Computed values

r²SCAN predicts that Hf3RuGa2 (No. 123) has a DOS near E_F (about ±0.2 eV) of 0.658 states/eV per atom, a Drude plasma energy ħω_p averaged over directions of 3.885 eV, a basal-plane Drude plasma energy ħω_p of 4.052 eV, a Drude plasma energy ħω_p along the c axis of 3.526 eV, a directionally averaged resistivity–mean free path product of 14.08 10⁻¹⁶ Ω m² and an in-plane ρ_0 × λ (⊥ c) of 12.89 10⁻¹⁶ Ω m².
HSE12+SOC gives MoPt2Zn (No. 123) a DOS near E_F (about ±0.2 eV) of 0.361 states/eV per atom and a mean magnitude of the group velocity on the Fermi surface of 6.386 10⁵ m/s.
PBEsol+D3(BJ) gives Al3Si (No. 221) (remark: doubtful) a DOS near E_F (about ±0.2 eV) of 0.423 states/eV per atom and a mean magnitude of the group velocity on the Fermi surface of 10.01 10⁵ m/s.
LDA predicts that Ca2Os2Ge2C (No. 12) (+2.4% shear strain between [010] and [001]) has a DOS near E_F (about ±0.2 eV) of 0.347 states/eV per atom.
LDA (VWN) predicts that Cu3AsS4 (P-43m) has a DOS near E_F (about ±0.2 eV) of 0.318 states/eV per atom.
SCAN predicts that TiNi6In (P4/mmm) has a DOS near E_F (about ±0.2 eV) of 0.821 states/eV per atom.
GGA-PBEsol predicts that LaMnSi (P4/nmm) (on the lattice of LaMnGe) has a DOS near E_F (about ±0.2 eV) of 0.935 states/eV per atom, a spin polarization ratio near the Fermi energy of -66.72 % and a highest spin magnetic moment among all atomic sites of 1.747 μ_B. Experiment gives unstrained LaMnSi (P4/nmm) an ordered moment of 3.27 μB (powder, for Mn, 1.4 K, neutron diffraction).
GGA-PBEsol gives SnIn2S2Te2 (No. 160) a DOS near E_F (about ±0.2 eV) of 0.297 states/eV per atom.
r²SCAN predicts that NbTiN (No. 157) (on the lattice of NbVN) has a DOS near E_F (about ±0.2 eV) of 0.375 states/eV per atom.
WC gives LaAg4Zn2 (No. 139) (on the lattice of LaAg4Al2) a DOS near E_F (about ±0.2 eV) of 0.490 states/eV per atom.
rVV10 gives Na2MoBr6 (R-3) (-1.5% uniaxial strain along [11-20]) a DOS near E_F (about ±0.2 eV) of 0.601 states/eV per atom, a spin polarization ratio near the Fermi energy of 100 %, a highest spin magnetic moment among all atomic sites of 1.659 μ_B, a strain energy of 0.467 meV atom⁻¹ and a σ (uniaxial, tension positive) of -0.361 GPa.
HSE06 predicts that Ti3Mo3IrCu (No. 146) has a DOS near E_F (about ±0.2 eV) of 0.549 states/eV per atom.
r²SCAN gives CaSc2Au3 (No. 123) a DOS near E_F (about ±0.2 eV) of 0.646 states/eV per atom, a Drude plasma energy ħω_p averaged over directions of 5.014 eV, a basal-plane Drude plasma energy ħω_p of 5.732 eV, a Drude plasma energy ħω_p along the c axis of 3.119 eV, a directionally averaged resistivity–mean free path product of 12.17 10⁻¹⁶ Ω m² and an in-plane ρ_0 × λ (⊥ c) of 9.953 10⁻¹⁶ Ω m².
HSE06 predicts that BaAgCuAs2 (I-4m2) has a DOS near E_F (about ±0.2 eV) of 0.189 states/eV per atom.
LDA predicts that MgYPdRh (No. 216) (on the lattice of MgYPdAu) (remark: doubtful: the average over energy may be far from the value at the Fermi level itself, and can even change the other way) has a DOS near E_F (about ±0.2 eV) of 0.480 states/eV per atom.
optB86b-vdW predicts that Fe2Ga2S5 (P-3m1) (+2.4% uniaxial strain along [11-20]) (remark: not the ground state) has a DOS near E_F (about ±0.2 eV) of 0.866 states/eV per atom, a spin polarization ratio near the Fermi energy of -64.95 % and a highest spin magnetic moment among all atomic sites of 3.247 μ_B.
vdW-DF3-opt1 gives MoN (No. 194) (+1% uniaxial strain along [0001]) a DOS near E_F (about ±0.2 eV) of 0.384 states/eV per atom, a strain energy of 1.961 meV atom⁻¹ and a σ (uniaxial, tension positive) of 6.606 GPa.
r²SCAN predicts that MgHfPtZn (No. 216) (+0.75% biaxial strain in the (001) plane) has a DOS near E_F (about ±0.2 eV) of 0.426 states/eV per atom, a mean magnitude of the group velocity on the Fermi surface of 4.530 10⁵ m/s, a strain energy of 0.596 meV atom⁻¹ and an avg. in-plane stress (+ = tension) of 0.830 GPa.
LDA (VWN) gives Fe4TiSi3 (No. 123) a DOS near E_F (about ±0.2 eV) of 0.273 states/eV per atom.
HSE06 gives TaPt (No. 51) a DOS near E_F (about ±0.2 eV) of 0.620 states/eV per atom, a mean magnitude of the group velocity on the Fermi surface of 4.496 10⁵ m/s, a shear modulus (VRH average) of 90.05 GPa, a Hill-averaged Young's modulus of 242.9 GPa, a Poisson's ratio (Voigt–Reuss–Hill average) of 0.349 and a v_L (polycrystal) of 4.473 km/s.
r²SCAN predicts that Pt5Au (No. 123) (at 5 GPa) has a DOS near E_F (about ±0.2 eV) of 1.392 states/eV per atom.
PBEsol+SOC predicts that corundum V2O3 (+2% biaxial strain in the (11-20) plane) has a DOS near E_F (about ±0.2 eV) of 0.326 states/eV per atom, a highest spin magnetic moment among all atomic sites of 1.021 μ_B and a maximum absolute site-resolved orbital moment m_orb of 0.011 μ_B. Experiment gives unstrained V2O3 (R-3c) an ordered moment of 1.2 μB (for V).
LDA gives ZrNiSi (No. 186) a DOS near E_F (about ±0.2 eV) of 0.255 states/eV per atom.
TM predicts that Pd3Si2 (No. 166) (-1.2% biaxial strain in the (0001) plane) has a DOS near E_F (about ±0.2 eV) of 0.457 states/eV per atom and an avg. in-plane stress (+ = tension) of -3.770 GPa.
GGA-PBEsol gives CaNi3Al2 (No. 191) (remark: doubtful) a DOS near E_F (about ±0.2 eV) of 0.395 states/eV per atom.
r²SCAN predicts that AuCu4 (I4/m) has a DOS near E_F (about ±0.2 eV) of 0.283 states/eV per atom.
r²SCAN predicts that MgLaPt (No. 129) has a DOS near E_F (about ±0.2 eV) of 0.638 states/eV per atom, a Drude plasma energy ħω_p averaged over directions of 4.078 eV, a basal-plane Drude plasma energy ħω_p of 4.593 eV, a Drude plasma energy ħω_p along the c axis of 2.776 eV, a directionally averaged resistivity–mean free path product of 15.27 10⁻¹⁶ Ω m² and an in-plane ρ_0 × λ (⊥ c) of 12.23 10⁻¹⁶ Ω m².
GGA-PBEsol predicts that MnTlSn (No. 107) has a DOS near E_F (about ±0.2 eV) of 0.710 states/eV per atom, a mean magnitude of the group velocity on the Fermi surface of 4.988 10⁵ m/s, a spin polarization ratio near the Fermi energy of -34.77 %, a second-order elastic constant C11 of 78.45 GPa, a second-order elastic constant C12 of 41.63 GPa and a second-order elastic constant C13 of 44.05 GPa.
LDA gives PtAg3 (No. 221) (remark: doubtful) a DOS near E_F (about ±0.2 eV) of 0.301 states/eV per atom.
r²SCAN predicts that CaZnSn (F-43m) has a DOS near E_F (about ±0.2 eV) of 0.107 states/eV per atom, a Drude plasma energy ħω_p averaged over directions of 1.821 eV and a directionally averaged resistivity–mean free path product of 81.53 10⁻¹⁶ Ω m².
PBEsol+SOC gives Hf2As (No. 139) a DOS near E_F (about ±0.2 eV) of 0.697 states/eV per atom and a mean magnitude of the group velocity on the Fermi surface of 3.634 10⁵ m/s.
TM gives TiNbGe4 (No. 22) a DOS near E_F (about ±0.2 eV) of 0.333 states/eV per atom.